Task: estimate the DFT-PBE result for Sn3Si3C4Ge2 (#8) (remark: doubtful: it includes the strain energy of another functional's geometry).
Answer: enthalpy of formation 0.54 eV atom⁻¹

Q: What does PET-OMat-S (machine-learned potential) give for 2H-copper aluminum oxide (remark: without LO-TO splitting)?
A: The top zone-centre optical mode is 817 cm⁻¹.
Experiment gives CuAlO2 (rhombohedral delafossite, R-3m) a highest zone-centre phonon of 767.2 cm⁻¹ (Raman spectroscopy).

Q: What does DFT-PBEsol give for La2TiInO6 (P4/mmm)?
A: The calculated density is 6.847 g/cm^3, the average nearest-neighbor distance is 2.132 angstrom, the lattice constant a is 4.039 angstrom, the c lattice constant is 7.976 angstrom and the average of the 6 shortest interatomic distances from the In site is 2.048 angstrom.

Task: estimate the DFT-PBEsol result for Al3Cu (#166).
Answer: atomic volume 15.0 Å^3/atom

Task: estimate the GW (G₀W₀@PBE) result for HfSnO4 (#65) (using the SnGeO4 cell parameters).
Answer: calculated smallest direct gap 4.830 eV

Task: estimate the DFT-PBE result for Ti2YScO6 (P3m1) (at 4.5 GPa).
Answer: calculated band gap 0.00 eV

Task: estimate the DFT-PBEsol result for Nb4Pb3Ba3S16 (#12).
Answer: enthalpy of formation -1.03 eV atom⁻¹

Q: What does PBE+D3(BJ) give for trigonal tellurium ((10-10)-plane biaxial strain: +1.5%)?
A: The atomic volume is 32.5 Å^3/atom.
In the lab, unstrained Te (P3121) shows a volume of 34.00 Å³/atom (diffraction).

Task: estimate the DFT-PBEsol result for platinum diantimonide (PtSb2) (#205) (using the PtBi2 cell parameters) (remark: without LO-TO splitting).
Answer: top zone-centre optical mode 161 cm⁻¹
In experiments on unstrained PtSb2 (Pa-3), the highest zone-centre phonon is 202 cm⁻¹ (single crystal, 295 K, far-infrared reflectivity).

Q: What does rigid-ion Morse (force field) give for ZnNi4O5 (#71) (ε_biax = +3% in the (001) plane, all other strains zero)?
A: The total energy per atom referenced to zero strain is 21.66 meV atom⁻¹ and the average in-plane stress (tensile positive) is 11.68 GPa.

Task: estimate the PET-MAD-S 1.6 (machine-learned potential) result for GaY2As3 (#187).
Answer: enthalpy of formation -0.97 eV atom⁻¹

Task: estimate the revPBE result for Fe2Ni5 (C2/m) (+4.5% biaxial strain in the (001) plane, other dimensions held).
Answer: density of states within about 0.2 eV of the Fermi energy 1.129 states/eV per atom, spin polarization ratio near the Fermi energy -69.94 % and largest local magnetic moment (spin contribution) 2.838 Bohr magnetons

Q: What does DFT-PBE give for molybdenum monocarbide (MoC) (#156)?
A: The density of states within about 0.4 eV of the Fermi energy is 0.432 states/eV per atom.

Q: What does DFT-PBEsol give for PbSi4C5 (#82)?
A: The calculated band gap is 1.84 eV.

Q: What does DFT-PBE give for NbHfN2 (#123)?
A: The density of states within about 0.2 eV of the Fermi energy is 0.426 states/eV per atom.

Task: estimate the PET-OMAD-S (machine-learned potential) result for GeSi3 (#156).
Answer: atomic volume 20.6 Å^3/atom

Q: What does DFT-PBEsol give for GeSi5N8 (I-4) (+4.5% biaxial strain in the (100) plane)?
A: The lowest optical-branch frequency at the BZ center (negative for an imaginary mode) is 212.7 cm⁻¹, the average high-frequency dielectric constant is 5.121 and the mean long-wavelength refractive index is 2.263.

Q: What does DFT (LDA) give for MnTiSr2O6 (#225) ((001)-plane biaxial strain: -1.2%) (remark: doubtful: the cell may not be fully relaxed)?
A: The electron band mass is 0.48 m0.

Task: estimate the DFT-PBEsol result for NaLuAl4 (Pm).
Answer: density of states within about 0.2 eV of the Fermi energy 0.450 states/eV per atom

Task: estimate the DFT-PBEsol result for LiNaCs4Sb2Cl12 (#139) (-3% axial strain along [001] at fixed cross-section).
Answer: total energy per atom referenced to zero strain 5.450 meV atom⁻¹ and uniaxial tensile stress (negative in compression) -2.045 GPa

Q: What does DFT-PBEsol give for ZrHfN2 (#123)?
A: The atomic volume is 11.6 Å^3/atom.

Q: What does DFT (LDA) give for Y4Sb2Te3 (P-43m) (on the lattice of Y4As2Te3)?
A: The calculated band gap is 0.00 eV.

Q: What does AM05 give for ScAlN2 (Cm) (remark: doubtful: it includes the strain energy of another functional's geometry)?
A: The enthalpy of formation is -1.65 eV atom⁻¹.

Q: What does DFT-PBEsol give for magnesium metasilicate (MgSiO3) (#8)?
A: The static dielectric constant ε_0 is 13.8.
Experimentally, MgSiO3 (phase not stated) has a static permittivity of 6 (ceramic, at 1 MHz).